Calculated properties

At the r²SCAN level, tetragonal YAl₄N₅ [I4/mmm] shows an E_f of -1.26 eV per atom.
According to rigid-ion Morse (force field), rhombohedral ordered Sn₀.₇₅Si₀.₂₅O₂ [R3̄] (+3% uniaxial strain along [11-20]) has an elastic strain energy of 7.310 meV/atom and a uniaxial stress (+ tensile, − compressive) of 7.195 GPa.
According to GGA-PBEsol, wurtzite AlP [P63mc] has a volume per atom of 20.5 Å³/atom.
According to GGA-PBEsol, cubic YScAuGa [F4̄3m] has a volume per atom of 20.7 Å³/atom.
According to PW91, a sheet of ordered MoSe₀.₅S₁.₅ (remark: doubtful) has a harmonic average of the effective mass of holes over crystal directions of 0.444 m_0.
According to rSCAN, CoSb2O6 [P42/mnm] has a net magnetic moment μ of 0.33 μB per atom.
At the PBEsol+D3(BJ) level, trigonal Cd₃SnSe₃Te [P3m1] shows an E_f of -0.31 eV per atom.
At the GGA-PBE level, orthorhombic GeSiO₃ [Amm2] shows a crystal density of 4.055 g/cm3, a mean nearest-neighbour (NN) spacing of 1.766 Å, a lattice parameter along the a axis of 3.009 Å, a b lattice parameter of 5.839 Å, a unit-cell parameter c of 6.932 Å and an average distance from the Si site to its 4 nearest neighbors of 1.681 Å.
According to GGA-PBEsol, β-titanium has a volume per atom of 16.5 Å³/atom. As measured, it has a volume of 17.68 Å³/atom (298 K, diffraction).
At the PET-OMAD-S+D3(BJ) (machine-learned potential) level, a sheet of ordered AlTe₀.₂₅Se₀.₅S₀.₂₅ (+4% uniaxial strain in its plane, at right angles to a shortest lattice vector) (remark: without LO-TO splitting) shows a highest Γ-point phonon frequency of 450 cm^-1.
According to PET-OMat-S (machine-learned potential), trigonal CoAuCu₂Sn₄ [P3m1] (-3% uniaxial strain along [11-20], other dimensions held) has an elastic strain energy of 6.242 meV/atom and a uniaxial stress (+ tensile, − compressive) of -3.458 GPa.
According to DFT-LDA, tetragonal ordered Ge₀.₁Si₀.₉ [I4̄m2] (remark: doubtful: it includes the strain energy of another functional's geometry) has an E_f of 0.00 eV per atom.
At the LAK level, cubic Ba₂SbVO₆ [Fm3̄m] shows a net magnetic moment μ of 0.20 μB per atom.
At the PET-OMat-S (machine-learned potential) level, cubic MnAu [Pm3̄m] (+1% uniaxial strain along [001]) shows an elastic strain energy of 0.114 meV/atom and a uniaxial stress (+ tensile, − compressive) of 0.175 GPa.
According to r2SCAN+rVV10, rhombohedral In₂B₃N₃As₂ [R3m] (at 4.5 GPa) has a volume per atom of 12.3 Å³/atom.
At the r²SCAN level, rhombohedral PTO [R3m] shows a calculated minimum vertical band gap of 2.559 eV.
At the MACE-MPA-0+D3(BJ) (machine-learned potential) level, Cd2HgZn3S6 [P3m1] shows an E_f of -0.66 eV per atom.
At the GGA-PBEsol level, monoclinic InAl₂AsSb₂ [Cm] shows a CBM effective mass of 0.06 m_0.
At the r²SCAN level, trigonal Mo₂PtCo [P3m1] shows a density of states within about 0.2 eV of the Fermi energy of 0.849 states/eV per atom, a ⟨v_F⟩ of 3.843 10⁵ m/s, a degree of spin polarisation around E_F of -1.81 % and a largest on-site spin moment of 1.732 Bohr magnetons.
At the optB86b-vdW level, cubic vanadium carbide shows a density of states within about 0.2 eV of the Fermi energy of 0.566 states/eV per atom, a ⟨v_F⟩ of 4.636 10⁵ m/s, a G_H of 221.7 GPa, a VRH Young's modulus of 539.0 GPa, a single-crystal elastic constant C11 of 676.9 GPa and a single-crystal elastic constant C12 of 135.8 GPa. When it is measured, the shear modulus is 159 GPa and the Young's modulus is 430 GPa (cubic).
According to PET-MAD-S 1.6 (machine-learned potential), GaAs [Fm-3m] (on the lattice of InAs) has a G_H of 17.42 GPa, a VRH Young's modulus of 42.38 GPa, a single-crystal elastic constant C11 of 54.71 GPa, a single-crystal elastic constant C12 of 10.01 GPa, a single-crystal elastic constant C44 of 14.73 GPa and a Poisson's ratio (Hill) of 0.216. Experimentally, unstrained GaAs (F-43m) has a Young's modulus of 118 GPa and a Poisson's ratio of 0.244 (isotropic average of measured elastic constants). Experimentally, unstrained GaAs (phase not stated) has a shear modulus of 46.6 GPa (isotropic average).
At the CHGNet 0.3.0 (machine-learned potential) level, tetragonal Hf₂Ag [I4/mmm] (remark: doubtful: it relaxed to a cell whose proportions differ from the given one's by over 8%; without LO-TO splitting) shows a highest Γ-point phonon frequency of 126 cm^-1.
According to PET-OMat-S (machine-learned potential), monoclinic Co₃NiSi₈ [C2/m] (+2% uniaxial strain along [100]) has a volume per atom of 12.9 Å³/atom.
At the SevenNet-0 (machine-learned potential) level, rhombohedral CsKH₆GeO₆ [R3] shows a bulk modulus K of 24 GPa.
According to GGA-PBE, hexagonal Be₅Zr [P6/mmm] has a density of states within about 0.2 eV of the Fermi energy of 0.254 states/eV per atom, a G_H of 109.2 GPa, a VRH Young's modulus of 254.6 GPa, a single-crystal elastic constant C11 of 239.1 GPa, a single-crystal elastic constant C12 of 88.88 GPa and a single-crystal elastic constant C13 of 54.18 GPa.
At the GGA-PBEsol level, a sheet of arsenic selenide shows a harmonic average of the effective mass of holes over crystal directions of 0.371 m_0.
At the PET-OMat-S (machine-learned potential) level, trigonal ordered Sn₀.₅Si₁.₅Ge₃Pb [P31m] (-2.4% biaxial strain in the (0001) plane) shows an elastic strain energy of 9.952 meV/atom and a half-trace of the in-plane stress tensor (compression negative) of -2.530 GPa.
At the mBJ level, β-germanium nitride shows a calculated energy band gap of 3.62 eV.
According to revPBE, Te2MoO9 [P4/mmm] has a density of states within about 0.4 eV of the Fermi energy of 0.181 states/eV per atom.
At the PET-OMAD-S (machine-learned potential) level, hexagonal gallium phosphide [P6₃/mmc] shows an E_f of -0.03 eV per atom. Experiment gives GaP (cubic, F-43m) a formation enthalpy of -102 kJ/mol, or -0.529 eV/atom.
According to r²SCAN, rhombohedral ordered Zr₀.₈Hf₀.₂O₂ [R3̄m] (remark: doubtful: it includes the strain energy of another functional's geometry) has an E_f of -3.70 eV per atom.
According to GGA-PBE, orthorhombic ordered W₀.₅Mo₀.₅ [Cmmm] has a longest W–X distance (X = first-shell neighbor) of 2.749 Å.